trirutile-type Ta2MgO6 / DFT (r2SCAN) / formation energy from the elements -3.13 eV/atom
Mg2IrO4 [Imma], (101) surface / DFT (r2SCAN) / specific surface energy 1.41 J/m²
Cd8Cu16PbSi7Te32 [P-42m] / HSEsol / volume per atom 27.6 A^3/atom
Ir2Rh5Ta4Hf2Sb7(11-1) [C2] / DFT (r2SCAN) (remark: may be polar) / specific surface energy 1.78 J/m²
VSr2O4 [I4/mmm] / r2SCAN+U / volume per atom 13.2 A^3/atom
D022 Al3Ta [I4/mmm] / DFT (r2SCAN) / volume per atom 15.6 A^3/atom; vs experimental value: volume = 15.75 Å³/atom (293 K, diffraction)
Ba3GaTe4Br [I4/mcm] / DFT (PBEsol) / shear modulus 19 GPa / Young modulus 47 GPa
MgRbBO3 [C2/m] / DFT (r2SCAN) / volume per atom 15.6 A^3/atom
Zr2N2Po [C2/c] / DFT (r2SCAN) / volume per atom 19.4 A^3/atom
Ac3GeTe2I [I4122] / hybrid DFT (HSE06) / calculated smallest valence-to-conduction band separation at the same k-point 0.81 eV
Pt6YTb [Fm-3m], H_i center / r2SCAN+rVV10 (remark: 4f moments left out) / total magnetic moment of the cell with one extra H atom relative to the pristine cell 0.00 μB
Cr2CuAs2S4 [P3m1] / DFT (r2SCAN) / volume per atom 18.4 A^3/atom